Computed values

PBEsol+D3(BJ) predicts that a neutral O vacancy (next to 1 Cd and 3 Zn) in MgCdZn4O6 (Pmm2) (24-atom cell, from the pure elements) (remark: doubtful: it includes the strain energy of another functional's geometry) has a formation energy of 3.8 eV.
SevenNet-l3i5 (machine-learned potential) predicts that monoclinic CdCoSb4 (P21/c) has a volume of 24 Å³ per atom.
rev-vdW-DF2 predicts that a (100)-oriented tetragonal AlIn2P2Sb surface (I4mm) (7.4 Å thick layer) has a calculated band gap of 0.0 eV.
PW91 gives the (110) surface of W (Im-3m) (6.7 Å film) a density of states within about 0.2 eV of the Fermi level of 0.892 states/eV per atom.
GGA-PBE predicts that a (11-20)-oriented A-type Y2O3 surface (P-3m1) (9.2 Å thick layer) has an electron affinity of 1.6 eV. In the lab, Y2O3 (Ia-3) shows an electron affinity of 1.84 eV.
r2SCAN+SOC predicts that a Ta-on-Nb substitution in orthorhombic Pt2NbSi3 (Pmc21) (substituted fraction x = 1/4) (remark: doubtful: it includes the strain energy of another functional's geometry) has a substitution energy of 0.3 eV.
PBE+D3(BJ) gives the (001) surface of ZnSb2O6 (P42/mnm) (14.0 Å film) (remark: doubtful: it includes the strain energy of another functional's geometry) a surface energy of 2.0 J/m².
r²SCAN predicts that a (001)-oriented NaCl-type BiLu surface (15.3 Å thick layer) has a density of states within about 0.2 eV of the Fermi level of 0.105 states/eV per atom.
PBE0@PBE gives a (11-20)-oriented trigonal ZnMgO2 surface (P3m1) (4.9 Å thick layer) a calculated band gap of 4.8 eV. Measurements on Mg0.5Zn0.5O (alloy) find a band gap of 4.5 eV (film, metastable solid solution).
GGA-PBEsol predicts that a (0001)-oriented rhombohedral Bi3Pt2Sb surface (R-3) (7.9 Å thick layer) has a mean distance to the nearest neighbour of 2.815 Å, a distance between the film's outermost nuclei of 6.231 Å and a shortest distance between two atoms of 2.789 Å.
r2SCAN+D3(BJ) gives a neutral S-on-Cu antisite in Cu2SO4 (Fddd) (28-atom cell, from the pure elements) a formation energy of 0.9 eV.
GGA-PBE gives In2GaAlSb3As (Cm) a density of states within about 0.4 eV of the Fermi level of 0.073 states/eV per atom and an energy of mixing from In2GaAlSb4 and In2GaAlAs4 in the R3m structure of 31.43 meV/atom.
GGA-PBE predicts that a (11-20)-oriented rhombohedral BiSb surface (R3m) (9.0 Å thick layer) has an ionization energy of 4.4 eV.
GGA-PBEsol predicts that a Hf-on-Zr substitution in tetragonal ZrCo2Si2 (I4/mmm) (substituted fraction x = 1/5) has a substitution energy of 0.3 eV.
PBE+D3(BJ) predicts that a sheet of BiSbTe3 (R3m) (1 layer) has an ionization energy of 5.1 eV.
r²SCAN predicts that a (001)-oriented monoclinic SiGe surface (C2/c) (11.1 Å slab, dangling bonds saturated with H) has a calculated smallest direct gap of 1.351 eV.
SevenNet-l3i5 (machine-learned potential) gives a (100)-oriented monoclinic SiGeN2O surface (P21) (19.1 Å thick layer) a surface energy of 1.7 J/m².
HSE predicts that WZ AlAs has a calculated widest gap near the Fermi level of 2.469 eV and a calculated gap between filled and empty levels of 2.469 eV. In the lab, AlAs (zincblende, F-43m) shows a band gap of 2.15 eV (300 K, indirect, excitonic gap, photoluminescence).
GGA-PBEsol gives monoclinic HfZnCu2Se4 (C2) a volume of 22 Å³ per atom.
HSE03 gives a (11-20)-oriented trigonal SnSi3 surface (P3m1) (8.1 Å slab, dangling bonds saturated with H) an electron affinity of 3.1 eV.
PET-OMAD-S+D3(BJ) (machine-learned potential) gives an ultrathin sheet of monoclinic BiSbSe3 (C2/m) (N = 2 layers) a cleavage energy of 0.7 J/m².
PBE+D3(BJ) predicts that a Si-on-In substitution in trigonal Ga3InSe3S (P3m1) (substituted fraction x = 1/4) has a lattice constant a of 3.771 Å, a lattice constant c of 15.86 Å, a mean distance from the doped site to its 4 nearest neighbours of 2.382 Å and a change in volume per atom of -1.911 %.
PW91 predicts that a (001)-oriented alpha-MoGe2 surface (8.5 Å thick layer) has a work function of 3.7 eV.
GGA-PBEsol gives tetragonal Cu4BN2Cl (P4/mmm) a lattice constant a of 3.925 Å and a lattice constant c of 6.140 Å.
GGA-PBEsol gives a (0001)-oriented 2H-Ag surface (9.5 Å thick layer) a calculated band gap of 0.0 eV. In experiments on bulk Ag (Fm-3m), the band gap is 0 eV (a metal, no gap).
PET-MAD-S 1.6+D3(BJ) (machine-learned potential) predicts that an ultrathin sheet of monoclinic ReMoNbS6 (Cm) (N = 2 layers) has a cleavage energy of 0.5 J/m².
PBE+D3(BJ) gives a P-on-As substitution (site 7 of 7) in monoclinic SbAs7 (Pm) (substituted fraction x = 1/28) a density of states within about 0.4 eV of the Fermi level of 0.167 states/eV per atom.
GGA-PBEsol gives a (100) thin film of Mg2Ge3O8 (thickness ≈ 10 Å, indices referred to the ordered cell) an ionization energy of 5.5 eV.
GGA-PBE gives a (110)-oriented cubic CdAg2Li surface (Fm-3m) (4.7 Å thick layer) a work function of 3.8 eV.
HSE gives Bi substituting for Se (next to 3 Mo) in MoWSe4 (P-6m2) (1 in 16) a calculated widest gap near the Fermi level of 1.062 eV and a calculated gap between filled and empty levels of 0.000 eV. Measurements on Mo0.5W0.5Se2 (monolayer, P63/mmc) find an optical gap of 1.65 eV (monolayer, 12 K, photoluminescence).
PW91 predicts that tetragonal Zn4Na4SiCSe2 (I4mm) has an electron effective mass of 0.89 electron masses.
DFT-LDA gives monoclinic Li2N2S5O (C2) a density of 2.481 g/cm³, a mean distance to the nearest neighbour of 1.643 Å, a lattice constant a of 9.677 Å, a lattice constant b of 5.454 Å, a lattice constant c of 6.602 Å and a β of the conventional cell of 123.1 °.